{"formula": "IrRu3WSi5", "sg": "P4mm, #99", "xc": "HSE06 hybrid DFT", "atomic volume [A^3/atom]": 12.7}
{"formula": "3R beta-CuCNS", "case": "uniaxially strained by -1.6% along [11-20]", "expt.": "unstrained CuCNS (Pbca): volume = 16.53 Å³/atom (diffraction)", "xc": "HSE06 hybrid DFT", "atomic volume [A^3/atom]": 17.8}
{"formula": "AlGaNSb", "sg": "Pmc2_1, #26", "xc": "r2SCAN meta-GGA", "atomic volume [A^3/atom]": 18.4}
{"formula": "Zn2CaO3", "sg": "P3m1, #156", "case": "at a pressure of 6 GPa", "xc": "DFT-LDA", "atomic volume [A^3/atom]": 12.3}
{"formula": "Rb2KCu3Sb2", "sg": "R-3m", "xc": "r2SCAN meta-GGA", "atomic volume [A^3/atom]": 30.7}
{"formula": "C4H4Br2HgN2", "sg": "C2/c", "expt.": "volume = 14.99 Å³/atom (293 K, diffraction)", "xc": "rVV10", "atomic volume [A^3/atom]": 14.4}
{"formula": "PdPtRhCr", "sg": "P4mm, #99", "case": "under biaxial strain of -1.5% in the (100) plane", "xc": "MACE-MPA-0 (machine-learned potential)", "atomic volume [A^3/atom]": 14.1}
{"formula": "NbMoS4", "sg": "P-6m2, #187", "xc": "DFT-LDA", "atomic volume [A^3/atom]": 17.5}
{"formula": "Ni2Pd2TiZr2As4", "sg": "Pm, #6", "case": "under biaxial strain of +3% in the (001) plane", "xc": "DFT (PBEsol)", "atomic volume [A^3/atom]": 16.8}
{"formula": "PtCoAs", "sg": "P4/nmm, #129", "xc": "r2SCAN-L", "atomic volume [A^3/atom]": 14.1}
{"formula": "ordered Mg0.2Cd0.4Zn0.4O", "sg": "C222_1, #20", "xc": "r2SCAN meta-GGA", "atomic volume [A^3/atom]": 13.5}
{"formula": "AgAuZr", "sg": "I4mm, #107", "xc": "MACE-MPA-0 (machine-learned potential)", "atomic volume [A^3/atom]": 19.1}
{"formula": "InSe", "sg": "C2/m, #12", "case": "under biaxial strain of -1% in the (100) plane", "xc": "PET-MAD-S 1.6+D3(BJ) (machine-learned potential)", "remark": "doubtful: it relaxed to a cell whose proportions differ from the given one's by over 8%", "atomic volume [A^3/atom]": 26.4}
{"formula": "KV2S2O", "sg": "P4/mmm", "xc": "r2SCAN+D3(BJ)-ATM", "atomic volume [A^3/atom]": 17.8}
{"formula": "TiSOCl6", "sg": "P-1, #2", "case": "at a pressure of 1 GPa", "xc": "PET-OMAD-S+D3(BJ) (machine-learned potential)", "atomic volume [A^3/atom]": 21.2}
{"formula": "Zn2MnSrBaAs2O2", "sg": "I4mm, #107", "case": "under biaxial strain of +0.5% in the (001) plane", "xc": "DFT (PBEsol)", "atomic volume [A^3/atom]": 17.9}
{"formula": "ordered BCl0.5Br2.5", "sg": "Pm, #6", "case": "at a pressure of 2 GPa", "xc": "r2SCAN+D3(BJ)", "atomic volume [A^3/atom]": 25.4}
{"formula": "Mo2CrSiN2", "sg": "P4mm, #99", "xc": "r2SCAN meta-GGA", "atomic volume [A^3/atom]": 10.9}
{"formula": "CrB-type MnB", "case": "under biaxial strain of +3% in the (001) plane", "expt.": "unstrained MnB (Pnma): volume = 8.59 Å³/atom (300 K, diffraction)", "xc": "r2SCAN meta-GGA", "remark": "doubtful", "atomic volume [A^3/atom]": 8.8}
{"formula": "Ga2In5PSb6", "sg": "R3m, #160", "case": "under biaxial strain of -2% in the (0001) plane", "xc": "MACE-MPA-0+D3(BJ) (machine-learned potential)", "atomic volume [A^3/atom]": 30.8}
{"formula": "WMo2", "sg": "P-1", "xc": "r2SCAN meta-GGA", "atomic volume [A^3/atom]": 15.8}
{"formula": "CdCa2PSb", "sg": "Cmc2_1, #36", "case": "uniaxially strained by +0.5% along [100]", "xc": "r2SCAN meta-GGA", "atomic volume [A^3/atom]": 27.1}
{"formula": "Sr2Zn4Ga3Sn", "sg": "P-4m2", "case": "-1.2% biaxial strain in the (110) plane", "xc": "r2SCAN meta-GGA", "atomic volume [A^3/atom]": 20.9}
{"formula": "CdNi4Ca4", "sg": "C2/m, #12", "xc": "DFT (PBEsol)", "atomic volume [A^3/atom]": 20.4}
{"formula": "Sc3S2", "sg": "R-3m, #166", "xc": "r2SCAN meta-GGA", "atomic volume [A^3/atom]": 19.7}
{"formula": "Cu2MgSiSSe3", "sg": "Cm, #8", "xc": "DFT (PBEsol)", "atomic volume [A^3/atom]": 20.7}
{"formula": "Co2Fe2Mn3", "sg": "Cm, #8", "xc": "PET-OMat-S (machine-learned potential)", "atomic volume [A^3/atom]": 11.2}
{"formula": "Ga3In4N2As5", "sg": "R3m, #160", "xc": "r2SCAN meta-GGA", "atomic volume [A^3/atom]": 22.3}
{"formula": "GaAlZr6P", "sg": "P-6, #174", "xc": "r2SCAN+D3(BJ)", "atomic volume [A^3/atom]": 19.9}
{"formula": "Fe3Al", "sg": "Fm-3m", "xc": "DFT (PBEsol)", "atomic volume [A^3/atom]": 11.3}
{"formula": "CdB2O4", "sg": "I4/m, #87", "case": "uniaxially strained by -3.6% along [001]", "xc": "HSE06 hybrid DFT", "atomic volume [A^3/atom]": 10.2}
{"formula": "LiNCO", "sg": "R-3", "xc": "rev-vdW-DF2", "atomic volume [A^3/atom]": 13.1}